DFT results

PBEsol+DMFT at 600 K gives VOBr<sub>2</sub> in Imm2 (double counting: following, kelvin: 600) a magnetic ions' share of the states at the poorer edge of that gap of 76 %. PBEsol+DMFT at 600 K with a fixed double counting gives ZrFe<sub>6</sub>Ge<sub>6</sub> in P6/mmm (double counting: fixed, kelvin: 600) a magnetic ions' share of the states at the poorer edge of the gap by DMFT, taken as 0 if there is no gap or a wide band sets it of 0.0 %. r2SCAN predicts that Ti<sub>3</sub>Pd<sub>3</sub>Si<sub>2</sub>P in P-62m has a volume of 15 Å³ per atom. rev-vdW-DF2 gives SnGeTe<sub>2</sub> in Cm a volume of 30 Å³ per atom. HSE06 gives GaBr<sub>3</sub> in P2<sub>1</sub>/c a theoretical band gap of 4.5 eV. r2SCANh predicts that Zn3MoN4 in I-42m has a theoretical band gap of 2.7 eV. r2SCAN+rVV10 gives KN<sub>3</sub> in R-3m a volume of 20 Å³ per atom. As measured, KN3 (I4/mcm) has a volume of 16.62 Å³/atom (diffraction). r2SCAN predicts that Na2SnSiS4 in I-42m has a formation energy of -0.9 eV per atom.